First-principles data

r²SCAN gives orthorhombic scandium molybdenum nitride (Sc2MoN4) in Fddd, orthorhombic a cell volume per atom of 12.8 Å3/atom. BEEF-vdW predicts that orthorhombic IrAsTe in Pca21, orthorhombic has a cell volume per atom of 20.6 Å3/atom. Experiment gives VF3 (R-3c) a volume of 12.95 Å³/atom (diffraction). PET-OMat-S (machine-learned potential) predicts that VF3 in Pm-3m has a cell volume per atom of 15.3 Å3/atom. GGA-PBEsol gives orthorhombic Sb2Se5 in Fdd2, orthorhombic a cell volume per atom of 38.4 Å3/atom. PET-OMAD-S (machine-learned potential) predicts that tetragonal Hf2ZrCN2 in I4/mmm, tetragonal has a cell volume per atom of 11.8 Å3/atom. PET-OMat-S (machine-learned potential) predicts that orthorhombic cesium copper cadmium sulfide (CsCuCdS2) in Cmme, orthorhombic has a cell volume per atom of 28.4 Å3/atom. In experiments on Al (Fm-3m), the volume is 16.41 Å³/atom (diffraction). MS1 gives orthorhombic Al in Cmcm, orthorhombic a cell volume per atom of 17.4 Å3/atom. SevenNet-0+D3(BJ) (machine-learned potential) gives YTeH in P-6m2 a cell volume per atom of 18.6 Å3/atom. In experiments on unstrained CdTe (F-43m), the volume is 34.01 Å³/atom (diffraction). sX-LDA predicts that wurtzite CdTe in P63mc, hexagonal (-1% [0001] uniaxial strain) has a cell volume per atom of 33.8 Å3/atom. PET-OMAD-S (machine-learned potential) predicts that Hf4C3O in Cmmm has a cell volume per atom of 12.1 Å3/atom. PET-MAD-S 1.6 (machine-learned potential) gives K3Ag3AsP in R3m a cell volume per atom of 27.1 Å3/atom. SCAN gives tetragonal Sr4Sb2O in I4mm, tetragonal a cell volume per atom of 30.7 Å3/atom. GFN1-xTB (tight binding) predicts that hexagonal SiSn in P63mc, hexagonal (-1% (0001) biaxial strain) has a cell volume per atom of 27.2 Å3/atom. GGA-PBEsol predicts that Rb2AuBr3Cl in Amm2 has a cell volume per atom of 35.2 Å3/atom. As measured, unstrained SnS (Pnma) has a volume of 24.19 Å³/atom (diffraction). GGA-PBEsol gives herzenbergite (SnS) (+2% (100) biaxial strain) (remark: doubtful: it relaxed to a cell whose proportions differ from the given one's by over 8%) a cell volume per atom of 24.0 Å3/atom. GGA-PBEsol predicts that tetragonal Rb2ZnGeSe4 in I-42m, tetragonal (-3% (100) biaxial strain) has a cell volume per atom of 26.2 Å3/atom. MEAM (force field) predicts that PtNi4 in I4/m has a cell volume per atom of 11.7 Å3/atom. r2SCAN-L predicts that rhombohedral barium yttrium silicide (BaY2Si6) in R-3m, rhombohedral has a cell volume per atom of 20.9 Å3/atom. TPSSh gives cubic rubidium niobium manganese fluoride (Rb2NbMnF6) in Fm-3m, cubic a cell volume per atom of 16.2 Å3/atom. GFN1-xTB (tight binding) predicts that WMoS3Se in P3m1 (remark: doubtful: it relaxed to a cell whose proportions differ from the given one's by over 8%) has a cell volume per atom of 17.7 Å3/atom. Experimentally, SrF2 (Fm-3m) has a volume of 15.54 Å³/atom (diffraction). r²SCAN predicts that cubic SrF2 has a cell volume per atom of 16.2 Å3/atom. GGA-PBEsol predicts that Ba2SrS3 in P-3m1 has a cell volume per atom of 30.1 Å3/atom. MACE-MPA-0 (machine-learned potential) gives orthorhombic zirconium ruthenium iron silicide (ZrRuFeSi) in Imm2, orthorhombic a cell volume per atom of 14.2 Å3/atom. GGA-PBEsol gives orthorhombic BaAgAsO4 in Cmcm, orthorhombic a cell volume per atom of 16.5 Å3/atom. HSE06 predicts that tetragonal YAg2Zn2 intermetallic in I4/mmm, tetragonal (+1.2% (110) biaxial strain) has a cell volume per atom of 20.1 Å3/atom. r²SCAN gives tetragonal LiCa2SbO in P4/mmm, tetragonal a cell volume per atom of 19.9 Å3/atom. MS0 predicts that cubic potassium silver aluminum fluoride (KAg2AlF6) in Fm-3m, cubic has a cell volume per atom of 15.0 Å3/atom. r²SCAN gives rhombohedral zinc hafnium titanium oxide (Zn2HfTiO6) in R3, rhombohedral a cell volume per atom of 10.9 Å3/atom. PBEsol+D3(BJ) predicts that rhombohedral CaS2O6 in R3, rhombohedral has a cell volume per atom of 16.3 Å3/atom. vdW-DF3-opt2 gives trigonal cesium lead fluoride (Cs2PbF6) in P-3m1, trigonal (at a pressure of 6 GPa) a cell volume per atom of 16.8 Å3/atom. PBEsol+D3(BJ) gives orthorhombic Cs2Ag2SiC3 in Pmm2, orthorhombic (remark: doubtful: it relaxed to a cell whose proportions differ from the given one's by over 8%) a cell volume per atom of 30.1 Å3/atom. AM05 gives CsAuZnSe2 in Cmme a cell volume per atom of 29.1 Å3/atom.